LiInTe2O8 (space group C2/c, #15) was studied in r2SCAN, where its calculated least direct gap equals 2.28 eV.
Rb2CdO2 (space group Pbcn, #60) was studied in HSE06, where its calculated least direct gap equals 2.71 eV.
Li2BaSrSb2 (space group Pmn21, #31) was studied in HSE06, where its calculated least direct gap equals 1.11 eV.
delafossite CuInO2 (space group R-3m) was studied in HSE06, where its calculated least direct gap equals 2.64 eV.
In the lab, CdGa2Se4 (I-4) shows a smallest direct gap of 2.32 eV (thiogallate, 300 K, allowed transition, optical). defect chalcopyrite cadmium gallium selenide was studied in HSE06, where its calculated least direct gap equals 2.44 eV.
Within r2SCAN, KVTeO5 (space group P21/c) (no spin) is found to have a calculated least direct gap of 3.12 eV.
MgSO4 (space group Pnma) was studied in HSE06, where its calculated least direct gap equals 7.95 eV.
LaAu3O6 (space group R-3m, #166) was studied in HSE06, where its calculated least direct gap equals 3.16 eV.
RbCu3S2 (space group C2/m) was studied in r2SCAN, where its calculated least direct gap equals 0.83 eV.
RbCdAlF6 (space group F-43m, #216) was studied in HSE06, where its calculated least direct gap equals 7.48 eV.
NaIrSe2 (space group R-3m, #166) was studied in HSE06, where its calculated least direct gap equals 1.90 eV.
Within HSE06, AcB3O6 (space group C2/c, #15) is found to have a calculated least direct gap of 7.21 eV.
Within r2SCAN, Ca3TeO6 (space group P21/c) is found to have a calculated least direct gap of 4.62 eV.
In experiments on MgSe (F-43m), the band gap is 4.05 eV (zinc blende, 300 K). Within HSE06, zinc-blende magnesium selenide (space group F-43m, #216) is found to have a calculated least direct gap of 3.67 eV.
Rb2ZrO3 (rubidium zirconate) (space group Pnma, #62) was studied in r2SCAN, where its calculated least direct gap equals 4.27 eV.
In experiments on BaMg2Bi2 (P-3m1), the density is 5.95 g/cm³ (Al2CaSi2 type, X-ray density). BaMg2Bi2 (space group P-3m1, #164) was studied in HSE06, where its calculated least direct gap equals 1.07 eV, its density equals 5.87 g/cm³ and its energy above competing phases equals -99 meV/atom.
Hg2CrO5 (space group C2/m, #12) was studied in r2SCAN, where its calculated least direct gap equals 1.74 eV.
Tl2ZrBr6 (space group P4/mnc, #128) was studied in HSE06, where its calculated least direct gap equals 3.68 eV.
As measured, ZnO (wurtzite, P63mc) has a band gap of 3.2 eV. ZnO (zinc oxide) (space group P4/nmm, #129) was studied in HSE06, where its calculated least direct gap equals 2.28 eV.
Lu4In2Se7 (space group Amm2) was studied in r2SCAN+rVV10, where its calculated least direct gap equals 0.81 eV.
NbMoO5Cl (space group P21/m, #11) was studied in HSE06, where its calculated least direct gap equals 2.99 eV.
Experimentally, YZnAsO (P4/nmm) has a band gap of 1.9 eV (optical). YZnAsO (space group P4/nmm, #129) was studied in HSE06, where its calculated least direct gap equals 1.81 eV.
In the lab, CdAl2Se4 (I-4) shows a band gap of 3.08 eV (13 K, optical energy gap). spinel cadmium aluminum selenide was studied in HSE06, where its calculated least direct gap equals 2.44 eV.
SrMgH4 (space group Cmc21) was studied in HSE06, where its calculated least direct gap equals 4.26 eV.